First-principles data

At the PBEsol0 level, a neutral He interstitial in KNa2P [Pmmn] (32-atom cell) shows a calculated largest gap near E_F of 1.525 eV and a calculated energy gap between occupied and unoccupied states of 1.525 eV.

At the LC-ωPBE level, Mg substituting for Cd (site 2 of 2) in Cd3Hg2Se5 [Cm] (1 in 9) shows a calculated largest gap near E_F of 5.483 eV and a calculated energy gap between occupied and unoccupied states of 5.483 eV.

At the B1WC level, a Mn dopant on a Li site (MnLi) (6-fold site) in Cs2Li3At5 [C2/m] (1-in-9 replacement) shows a calculated largest gap near E_F of 2.087 eV, a calculated energy gap between occupied and unoccupied states of 1.169 eV, a cell spin magnetic moment of 6 μB and a maximum atom-resolved spin moment of 4.851 μB.

At the PBEsol level, a vanadium dopant on a Mo site (site 1 of 2) in tetragonal gadolinium molybdate (1-in-6 replacement) shows a calculated largest gap near E_F of 3.085 eV and a calculated energy gap between occupied and unoccupied states of 0.000 eV.

At the HSE06 level, Cs2CoS2F [P-3m1] shows a calculated largest gap near E_F of 2.148 eV and a calculated energy gap between occupied and unoccupied states of 2.148 eV.

At the DD-RSH-CAM level, a neutral Sc-on-Ge antisite in YScGe2O7 [C2] (33-atom cell) (remark: doubtful) shows a calculated largest gap near E_F of 4.560 eV.

According to HSE06, a neutral O vacancy (site 4 of 4) in Rb4CuSi2O7 [P-1] (28-atom cell) has a calculated largest gap near E_F of 1.802 eV, a calculated energy gap between occupied and unoccupied states of 1.802 eV, a cell spin magnetic moment of 2 μB and a maximum atom-resolved spin moment of 0.690 μB.

According to r2SCAN, the neutral Tl vacancy (VTl) in YTlSeTe [R3m] (28-site supercell) has a calculated largest gap near E_F of 1.425 eV and a calculated energy gap between occupied and unoccupied states of 0.000 eV.

According to rev-vdW-DF2, a Ge dopant on a Ga site (GeGa) (site 5 of 5) in Ga5Al3P2As6 [Pm] (1-in-10 replacement) has a calculated largest gap near E_F of 0.205 eV and a calculated energy gap between occupied and unoccupied states of 0.000 eV.

At the HSE06 level, B6P3AsSb2 [Cm] shows a calculated largest gap near E_F of 1.208 eV and a calculated energy gap between occupied and unoccupied states of 1.208 eV.

According to HSE12, a neutral Na vacancy in Na2GeO3 [Cm] (36-atom cell) has a calculated largest gap near E_F of 4.387 eV, a calculated energy gap between occupied and unoccupied states of 0.511 eV, a cell spin magnetic moment of 1 μB and a maximum atom-resolved spin moment of 0.596 μB.

At the HISS level, Hg3Zn2Se5 [Cm] shows a calculated largest gap near E_F of 1.028 eV and a calculated energy gap between occupied and unoccupied states of 1.028 eV.

According to HSE06, a Ge dopant on a P site (GeP) (site 1 of 2) in alpha-phosphorus(V) nitride [C2/c] (1-in-12 replacement) has a calculated largest gap near E_F of 4.229 eV, a calculated energy gap between occupied and unoccupied states of 0.515 eV, a cell spin magnetic moment of 1 μB and a maximum atom-resolved spin moment of 0.259 μB. Measurements on P3N5 (amorphous) find an optical gap of 5.1 eV (film, approximate value).

At the HSE06 level, a C dopant on a N site (CN) (site 3 of 3) in Ga4Al2N5P [R3] (1-in-10 replacement) (remark: doubtful) shows a calculated largest gap near E_F of 2.239 eV, a cell spin magnetic moment of 0.000 μB and a maximum atom-resolved spin moment of 0.000 μB.

According to HSE06, a Ge dopant on a Cd site (GeCd) in orthorhombic cadmium orthostannate (Ge doping level: 25%) has a calculated largest gap near E_F of 1.575 eV and a calculated energy gap between occupied and unoccupied states of 1.575 eV.

According to B1WC, MgCdZnO3 [P2/m] has a calculated largest gap near E_F of 1.882 eV and a calculated energy gap between occupied and unoccupied states of 1.882 eV.

According to PBEsol+D3(BJ), a Bi dopant on a Se site (BiSe) in a sheet of InGaSeTe (1-in-9 replacement) has a calculated largest gap near E_F of 0.765 eV and a calculated energy gap between occupied and unoccupied states of 0.000 eV.

According to B3LYP, a Ni dopant on a Hg site (NiHg) in cinnabar-type mercury oxide (1-in-12 replacement) has a calculated largest gap near E_F of 2.065 eV, a calculated energy gap between occupied and unoccupied states of 2.065 eV, a cell spin magnetic moment of 2 μB and a maximum atom-resolved spin moment of 1.663 μB. When undoped HgO (Pnma) is measured, the band gap is 1.9 eV (powder).

At the PBEsol level, I substituting for S (site 2 of 3) in Ag3PS4 [Pmn21] (1 in 16) (remark: doubtful) shows a calculated largest gap near E_F of 0.347 eV. When undoped Ag3PS4 (Pmn21) is measured, the band gap is 2.43 eV (powder, diffuse reflectance).

At the PBEsol level, the neutral Si vacancy (VSi) in barium orthothiosilicate [P2_1/m] (28-site supercell) shows a calculated largest gap near E_F of 1.568 eV and a calculated energy gap between occupied and unoccupied states of 1.568 eV.

According to TASK, neutral Sc on the Al site (ScAl) in ScGaAlN3 [Cmc2_1] (24-site supercell) has a calculated largest gap near E_F of 4.123 eV and a calculated energy gap between occupied and unoccupied states of 4.123 eV.

According to LDA, a sheet of CoAlCl6 has a calculated largest gap near E_F of 1.238 eV and a calculated energy gap between occupied and unoccupied states of 1.238 eV.

At the HSE06+D3(BJ) level, TiSn4S2Se8 [P3m1] shows a calculated largest gap near E_F of 0.795 eV and a calculated energy gap between occupied and unoccupied states of 0.795 eV.

According to MS0, a Sb dopant on a Cd site (SbCd) (site 2 of 2) in Cd3Hg2S4Se [F222] (1-in-9 replacement) has a calculated largest gap near E_F of 0.692 eV and a calculated energy gap between occupied and unoccupied states of 0.000 eV.